Computed values

fergusonite LaNbO4 (C2/c)
functional: RS-DDH
calculated bandgap energy: 5.94 eV
experimental value: optical gap = 4.35 eV (from a fit that allows for excitons, at an unstated temperature, by diffuse reflectance, on a powder)

SrCaYAgSe4 (P2/m), +1.6% biaxial strain in the (001) plane, other dimensions held
functional: r2SCAN
mean nearest-neighbour distance: 2.944 Å
d_min(Se–first shell): 2.880 Å
longest Se bond length in the first coordination shell: 3.126 Å

ordered Mg0.5Zn0.5S (I41/amd)
functional: PBEsol
calculated bandgap energy: 0.94 eV

Ge3SiO8 (C2/m)
functional: PBEsol
Debye temperature from elastic constants: 809.2 K

β-gallia
functional: GFN1-xTB (tight binding)
volume: 11.2 Å3/atom
experimental value: volume = 10.44 Å³/atom (273 K, diffraction)

ordered HfSe1.5Te0.5 (Cm), at 8 GPa
functional: rVV10
density of states N(E) averaged over approximately EF ± 0.2 eV: 0.180 states/eV per atom

Ru3Mo3Al2 (R32)
functional: HSE06
ΔHf: -0.25 eV/atom

SnCSi (Imm2), +1.2% biaxial strain in the (001) plane
functional: r2SCAN
frequency of the lowest Γ-point optical mode (negative values denote imaginary frequencies): 92.86 1/cm

SrInF6 (Fm-3m)
functional: r2SCAN
density of states N(E) averaged over approximately EF ± 0.2 eV: 2.277 states/eV per atom

NbCo4Al5 (P4/mmm)
functional: PBEsol+DMFT
calculated bandgap energy: 0.00 eV

MgGa4P4S (R3m)
functional: PBEsol
remark: without LO-TO splitting
highest phonon wavenumber at q = 0 (without LO–TO splitting): 404 1/cm

GaAl3P2Sb2 (P-4m2), uniaxial strain ∥ [001]: -1%
functional: PBEsol
remark: doubtful
mean electronic dielectric constant ε∞: 11.41
n_avg (long-wavelength limit, mean over directions): 3.378